Compound, Symmetry, Case, Theory, Remark, V/N [Å^3/atom], measured
Cu7AgIn, "Imm2, no. 44", -, GGA-PBEsol, -, 13.1, -
TiCu2Al, "Fm-3m, no. 225", +1.2% biaxial strain in the (111) plane, MACE-MPA-0 (machine-learned potential), -, 14.0, unstrained TiCu2Al (Fm-3m): volume = 13.66 Å³/atom (diffraction)
chalcopyrite CuGaSe2, -, -, r²SCAN, -, 21.8, "volume = 21.76 Å³/atom (293 K, diffraction)"
TiVO4, I-4m2, -, MACE-MPA-0 (machine-learned potential), -, 11.6, -
Co5Al4Sn, P4/mmm, -, HISS, "doubtful: the cells may be in different spin or electronic states, so their differences needn't come from the stated change", 11.6, -
VCu7, "Fm-3m, no. 225", -, r²SCAN, -, 12.0, -
Co4PtFe, "Pmm2, no. 25", -, DFT-LDA, -, 11.1, -
LaMnSb2, P4/nmm, -, PET-OMat-S (machine-learned potential), -, 26.1, -
Al8N2P4SbAs, "Fmm2, no. 42", +3% uniaxial strain along [001], PET-OMat-S (machine-learned potential), -, 19.0, -
InBi, Fm-3m, -, GGA-PBEsol, -, 29.7, InBi (P4/nmm): volume = 29.88 Å³/atom (diffraction)
LiFeC2O6, "R-3, no. 148", -, r²SCAN, not the ground state, 9.2, -
C6H3F3, "C2/c, no. 15", at 6 GPa, HSE06+D3(BJ), -, 8.5, "C6H3F3 (C2/c) at ambient pressure: volume = 11.65 Å³/atom (233 K, diffraction)"
ordered TiTa0.5Nb0.5Co2Al2, "Cm, no. 8", -3% biaxial strain in the (001) plane, GGA-PBEsol, -, 13.3, -
Fe3IrN, "Pm-3m, no. 221", -, PET-OMat-S (machine-learned potential), -, 11.4, -
C14H22CuN4, "P-1, no. 2", at 0.5 GPa, rVV10, doubtful: the cell isn't fully relaxed, 7.9, "C14H22CuN4 (P-1) at ambient pressure: volume = 8.91 Å³/atom (173 K, diffraction)"
ordered Mg0.75Cd0.25O, "Cmmm, no. 65", -, PET-OMat-S (machine-learned potential), -, 10.8, -